Simulation summary

Within r2SCAN+D3(BJ)-ATM, triclinic Cu2InAlSe2S2 (P1) is found to have a m_h* (harmonic average over directions) of 0.504 m_0 and a mixing enthalpy with respect to I-4 Cu2InAlS4 and I-4 Cu2InAlSe4 of 3.051 meV per atom. Within DFT-r2SCAN, trigonal MgBe2N2 (P-3m1) is found to have a cell length a of 2.940 Å, a c lattice constant of 5.059 Å, a ρ of 3.084 g/cm3 and an average nearest-neighbour interatomic distance of 1.851 Å. Experiment gives it a = 2.955, c = 5.088 Å (diffraction). Within DFT (LDA), anti-ThCr2Si2-type Er2BiO2 (I4/mmm) is found to have a N(E) within ~0.2 eV of E_F of 5.651 states/eV per atom, a DOS spin polarization near E_F of -97.19 % and a highest spin magnetic moment among all atomic sites of 2.672 μ_B. hexagonal MoS2 (P-6m2) was studied in r2SCAN+rVV10, where its average volume per atom equals 19.8 Å^3/atom. In the lab, MoS2 (R3m) shows a volume of 17.61 Å³/atom (diffraction). Within DFT-PBEsol, MgZn3Se2Te2 (P3m1) (at 2 GPa) is found to have a lowest Γ-point phonon frequency excluding acoustic modes (imaginary reported as negative) of 19.12 cm⁻¹. Within PET-OMAD-S (machine-learned potential), La4Ru4Si3Ge (I4mm) is found to have a transverse sound velocity v_t of the polycrystalline aggregate of 2.261 km s⁻¹ and a Debye temperature derived from elastic moduli of 272.1 K. Within r2SCANh, monoclinic Nb2AsP (Cm) is found to have an average volume per atom of 16.6 Å^3/atom. Within r2SCAN-L, tetragonal AlZr2Au3 (P4/mmm) (keeping the MgZr2Au3 lattice) is found to have a N(E) within ~0.2 eV of E_F of 0.798 states/eV per atom. tetragonal W2TiAl (P42/mmc) was studied in PET-OMAD-S (machine-learned potential), where its average volume per atom equals 15.3 Å^3/atom. Within DFT-r2SCAN, orthorhombic V2Al (Cmcm) (+3% biaxial strain parallel to (010)) is found to have an average volume per atom of 14.1 Å^3/atom. Within DFT (LDA), tetragonal KLiMgS2 (I-4m2) is found to have an average volume per atom of 20.6 Å^3/atom. rhombohedral Pb2SeTe (R-3m) ((0001) biaxial strain, ε_∥ = +3%, ε_⊥ = 0) was studied in DFT-r2SCAN, where its elastic strain energy equals 17.57 meV per atom and its mean in-plane stress (negative in compression) equals 2.745 GPa. BaSrF2 (R-3m) was studied in DFT-PBEsol, where its lowest Γ-point phonon frequency excluding acoustic modes (imaginary reported as negative) equals 72.59 cm⁻¹. tetragonal AgIn2 (P4/mmm) was studied in DFT-HSE06 (remark: doubtful), where its Fermi-surface average of v_F equals 12.44 10⁵ m/s. Within DFT-HSE06, monoclinic CsAlSe3 (Cc) (+1.6% biaxial strain parallel to (001)) is found to have a computed direct band gap of 2.931 eV. Nb2RuAl3 (P63/mmc) was studied in MACE-MPA-0 (machine-learned potential) (remark: without LO-TO splitting), where its highest optical phonon frequency at Γ equals 424 cm⁻¹.